Computed values

KCsGe2As2 (space group P3m1) by HSE06 => calculated bandgap 0.5 eV
Ga4Al2N5P (space group Cm) by HSE06 => calculated bandgap 1.0 eV
SrHfSe3 (space group I4/mcm) by DD-RSH-CAM => calculated bandgap 1.4 eV
PtSbS (space group P213), at 6 GPa by PBEsol => calculated bandgap 0.0 eV [expt.: PtSbS (P213) at ambient pressure: band gap = 0 eV (a metal, no gap)]
Hg3PbSSe3 (space group P3m1) by PBEsol (remark: doubtful: the gap is so narrow that the bands may be crossed or inverted) => calculated bandgap 0.1 eV
AlRh2W (space group P4/mmm) by HSE06 => calculated bandgap 0.0 eV
Rb2Ge2PAs (space group P3m1) by HSE12s => calculated bandgap 1.0 eV
PtSn3S7Te (space group R3m), +3% uniaxial strain along [0001], other dimensions held by HLE17 => calculated bandgap 0.9 eV
PbHf (space group Cmcm) by r²SCAN => calculated bandgap 0.0 eV
Al2B3N4As (space group Imm2) by HSE06+D3(BJ) => calculated bandgap 0.0 eV
In2Al4As5Bi (space group P3m1), -2.25% biaxial strain in the (0001) plane by AM05 => calculated bandgap 0.0 eV
Co2Ag3Cu3 (space group Amm2), +3% shear strain between [010] and [001] by HSE06 => calculated bandgap 0.0 eV